Calculated properties

ScPb₂PSe₆ (Fm3̄m, cubic) was studied in DFT (PBEsol), where its average volume per atom equals 24.4 A^3/atom. Within DFT (PBEsol), BaCaMg₄P₄ (P2/m, monoclinic) (ε_biax = +3% in the (100) plane) is found to have an average volume per atom of 23.9 A^3/atom. Within DFT (PBEsol), PtInSn (F4̄3m, cubic) (uniaxial strain ε = +2.4% along [001]) is found to have a ρ of 10.77 g/cm^3, an average nearest-neighbour interatomic distance of 2.780 Å, a shortest In nearest-neighbour distance of 2.780 Å, a longest In bond length in the first coordination shell of 2.780 Å and an avg. transverse strain εT of -0.833 %. SbB₅P₆ (Amm2, orthorhombic) was studied in optB88-vdW (remark: doubtful: it includes the strain energy of another functional's geometry), where its formation energy from the elements equals 0.39 eV per atom. Within DFT-LDA, zinc-blende HfC is found to have an average volume per atom of 15.3 A^3/atom. Within MACE-MPA-0 (machine-learned potential), NiAl₂B₆ (C2/m, monoclinic) is found to have a VRH shear modulus G of 45.49 GPa and a Young's modulus (Voigt–Reuss–Hill average) of 127.8 GPa. WN (P6₃mc, hexagonal) (wurtzite input cell) was studied in DFT (PBEsol), where its formation energy from the elements equals -0.22 eV per atom. Measurements on WN (phase not stated) find a formation enthalpy of -24 kJ/mol. Within MACE-MPA-0 (machine-learned potential), MgTiO₃ (I4/mcm, tetragonal) (remark: without LO-TO splitting) is found to have a highest optical phonon frequency at Γ of 883 cm⁻¹. As measured, MgTiO3 (R-3) has a highest zone-centre phonon of 714 cm⁻¹ (powder, 293 K, Raman spectroscopy). Within DFT (PBEsol), Ge (Pm3̄m, cubic) (at a pressure of 10 GPa) is found to have an average volume per atom of 17.1 A^3/atom. When Ge (Fd-3m) at ambient pressure is measured, the volume is 22.63 Å³/atom (298 K, diffraction). Sn₂GeC (P4̄m2, tetragonal) (at a pressure of 2 GPa) was studied in DFT (PBE), where its average DOS within approximately ±0.2 eV of the Fermi level equals 0.179 states/eV per atom and its average vF equals 3.785 10⁵ m/s. Within DFT (PBEsol), Sb₄P₃I₃ (Pm, monoclinic) (at a pressure of 2 GPa) is found to have an average DOS within approximately ±0.4 eV of the Fermi level of 0.258 states/eV per atom. Within PET-OMat-S (machine-learned potential), Ru₅Mo₃ (R32, rhombohedral) (remark: without LO-TO splitting) is found to have a highest optical phonon frequency at Γ of 261 cm⁻¹. Si2GeSn (P3m1) (-1.5% biaxial strain in the (0001) plane) was studied in r2SCAN meta-GGA, where its average DOS within approximately ±0.2 eV of the Fermi level equals 0.211 states/eV per atom, its energy difference ΔE with respect to the unstrained lattice equals 4.252 meV/atom and its mean in-plane stress (negative in compression) equals -1.940 GPa. BC₂N (P222₁, orthorhombic) (uniaxial strain ε = +2% along [001]) was studied in DFT-LDA, where its average volume per atom equals 5.8 A^3/atom. Within PET-MAD-S 1.6 (machine-learned potential), TaNbMoP₃ (Amm2, orthorhombic) is found to have a formation energy from the elements of -0.91 eV per atom. Zr3Mo2Si3 (P63/mcm) was studied in DFT (PBEsol), where its formation energy from the elements equals -0.79 eV per atom.